{"formula": "Fe3CoNi", "sg": "R3m", "xc": "MACE-MPA-0 (machine-learned potential)", "remark": "without LO-TO splitting", "highest-frequency Γ mode without LO–TO splitting [cm⁻¹]": 221}
{"formula": "CuSe", "sg": "F-43m", "xc": "DFT-r2SCAN", "remark": "without LO-TO splitting", "highest-frequency Γ mode without LO–TO splitting [cm⁻¹]": 208, "observed": "CuSe (hexagonal CuSe, P63/mmc): highest zone-centre phonon = 262 cm⁻¹ (powder, micro-Raman spectroscopy)"}
{"formula": "arsenic trisulfide", "sg": "R-3m, No. 166", "xc": "r2SCAN+rVV10", "remark": "without LO-TO splitting", "highest-frequency Γ mode without LO–TO splitting [cm⁻¹]": 347}
{"formula": "anti-Ruddlesden–Popper Ca4As2O", "sg": "I4/mmm", "xc": "r2SCAN+rVV10", "remark": "without LO-TO splitting", "highest-frequency Γ mode without LO–TO splitting [cm⁻¹]": 440}
{"formula": "Pb2ZrNbO6", "sg": "I4mm, No. 107", "xc": "SevenNet-l3i5 (machine-learned potential)", "remark": "without LO-TO splitting", "highest-frequency Γ mode without LO–TO splitting [cm⁻¹]": 709}
{"formula": "InAl5N6", "sg": "P3m1, No. 156", "case": "at 20 GPa", "xc": "DFT-PBEsol", "remark": "without LO-TO splitting", "highest-frequency Γ mode without LO–TO splitting [cm⁻¹]": 922}
{"formula": "TiTaRu2", "sg": "Fm-3m, No. 225", "case": "at 6 GPa", "xc": "SevenNet-0 (machine-learned potential)", "remark": "without LO-TO splitting", "highest-frequency Γ mode without LO–TO splitting [cm⁻¹]": 182}
{"formula": "Ru4GeSi3", "sg": "R3, No. 146", "case": "-2% biaxial strain in the (0001) plane", "xc": "DFT-PBEsol", "remark": "without LO-TO splitting", "highest-frequency Γ mode without LO–TO splitting [cm⁻¹]": 456}
{"formula": "Y5GaN6", "sg": "P-6m2, No. 187", "xc": "DFT-PBEsol", "remark": "without LO-TO splitting", "highest-frequency Γ mode without LO–TO splitting [cm⁻¹]": 724}
{"formula": "2H-SnS2", "sg": "P-3m1", "case": "-1% uniaxial strain along [1-100]", "xc": "PBE+D3(BJ)", "remark": "without LO-TO splitting", "highest-frequency Γ mode without LO–TO splitting [cm⁻¹]": 338, "observed": "unstrained SnS2 (P-3m1): highest zone-centre phonon = 339 cm⁻¹ (single crystal, room-temperature far-infrared reflectivity)"}
{"formula": "CoCuSn2", "sg": "Pmn21", "xc": "PET-OMat-S (machine-learned potential)", "remark": "without LO-TO splitting", "highest-frequency Γ mode without LO–TO splitting [cm⁻¹]": 217}
{"formula": "Nb2WTaO8", "sg": "Pmmm, No. 47", "xc": "PET-OMat-S (machine-learned potential)", "remark": "doubtful: it relaxed to a cell whose proportions differ from the given one's by over 8%; without LO-TO splitting", "highest-frequency Γ mode without LO–TO splitting [cm⁻¹]": 702}
{"formula": "Ba3SnTi2O9", "sg": "Cmmm", "xc": "MACE-MPA-0+D3(BJ) (machine-learned potential)", "remark": "without LO-TO splitting", "highest-frequency Γ mode without LO–TO splitting [cm⁻¹]": 717}
{"formula": "Si3N4", "sg": "Fd-3m", "case": "on the lattice of Ge3N4", "xc": "DFT-PBEsol", "remark": "without LO-TO splitting", "highest-frequency Γ mode without LO–TO splitting [cm⁻¹]": 725, "observed": "unstrained Si3N4 (beta, P63/m): highest zone-centre phonon = 1045 cm⁻¹ (ceramic, 300 K, micro-Raman)"}
{"formula": "Sc6AlN7", "sg": "C2/m, No. 12", "xc": "SevenNet-0 (machine-learned potential)", "remark": "without LO-TO splitting", "highest-frequency Γ mode without LO–TO splitting [cm⁻¹]": 669}
{"formula": "InSc3O6", "sg": "R3, No. 146", "xc": "MACE-MPA-0 (machine-learned potential)", "remark": "without LO-TO splitting", "highest-frequency Γ mode without LO–TO splitting [cm⁻¹]": 607}
{"formula": "ScB4N5", "sg": "R3m", "xc": "SevenNet-0 (machine-learned potential)", "remark": "without LO-TO splitting", "highest-frequency Γ mode without LO–TO splitting [cm⁻¹]": 1266}
{"formula": "Mg3Zn2S5", "sg": "I4/mmm, No. 139", "xc": "DFT-PBEsol", "remark": "without LO-TO splitting", "highest-frequency Γ mode without LO–TO splitting [cm⁻¹]": 328}
{"formula": "zirconium tetrachloride", "sg": "P2/c, No. 13", "case": "+1.5% biaxial strain in the (010) plane, other dimensions held", "xc": "PBE+D3(BJ)", "remark": "without LO-TO splitting", "highest-frequency Γ mode without LO–TO splitting [cm⁻¹]": 394}
{"formula": "ZrSnS4", "sg": "P2/m", "case": "-2% uniaxial strain along [001]", "xc": "PBE+D3(BJ)", "remark": "without LO-TO splitting", "highest-frequency Γ mode without LO–TO splitting [cm⁻¹]": 335}
{"formula": "lutetium niobate", "sg": "P-4m2, No. 115", "xc": "MACE-MPA-0 (machine-learned potential)", "remark": "without LO-TO splitting", "highest-frequency Γ mode without LO–TO splitting [cm⁻¹]": 629}
{"formula": "Na4LiBr5", "sg": "I4/mmm", "case": "+1% uniaxial strain along [001]", "xc": "DFT-PBE", "remark": "without LO-TO splitting", "highest-frequency Γ mode without LO–TO splitting [cm⁻¹]": 218}
{"formula": "InGa4N3As2", "sg": "R3m, No. 160", "xc": "PET-OMAD-S (machine-learned potential)", "remark": "without LO-TO splitting", "highest-frequency Γ mode without LO–TO splitting [cm⁻¹]": 621}
{"formula": "B2 RuAl", "sg": "Pm-3m", "case": "on the lattice of RuGa", "xc": "DFT-PBEsol", "remark": "without LO-TO splitting", "highest-frequency Γ mode without LO–TO splitting [cm⁻¹]": 314}
{"formula": "ZnHfP2", "sg": "R3m", "case": "at 2 GPa", "xc": "DFT-PBE", "remark": "without LO-TO splitting", "highest-frequency Γ mode without LO–TO splitting [cm⁻¹]": 370}
{"formula": "magnesium silicon arsenide", "sg": "R-3m, No. 166", "xc": "PET-MAD-S 1.6 (machine-learned potential)", "remark": "without LO-TO splitting", "highest-frequency Γ mode without LO–TO splitting [cm⁻¹]": 317}
{"formula": "Si5Ge7", "sg": "C2, No. 5", "xc": "PET-OMat-S (machine-learned potential)", "remark": "without LO-TO splitting", "highest-frequency Γ mode without LO–TO splitting [cm⁻¹]": 433}
{"formula": "GaAlAsSb", "sg": "P3m1, No. 156", "xc": "DFT (LDA)", "remark": "without LO-TO splitting", "highest-frequency Γ mode without LO–TO splitting [cm⁻¹]": 330}
{"formula": "Mg2PdAg", "sg": "P4/mmm, No. 123", "case": "+1.2% biaxial strain in the (110) plane", "xc": "DFT-PBE", "remark": "without LO-TO splitting", "highest-frequency Γ mode without LO–TO splitting [cm⁻¹]": 263}
{"formula": "Sc2Al3BN6", "sg": "P3m1", "xc": "MACE-MPA-0 (machine-learned potential)", "remark": "without LO-TO splitting", "highest-frequency Γ mode without LO–TO splitting [cm⁻¹]": 1002}
{"formula": "In5Al2N5Sb2", "sg": "R3m, No. 160", "xc": "PET-OMat-S (machine-learned potential)", "remark": "without LO-TO splitting", "highest-frequency Γ mode without LO–TO splitting [cm⁻¹]": 728}
{"formula": "TlYTe2", "sg": "I4/mcm, No. 140", "xc": "DFT (LDA)", "remark": "without LO-TO splitting", "highest-frequency Γ mode without LO–TO splitting [cm⁻¹]": 192}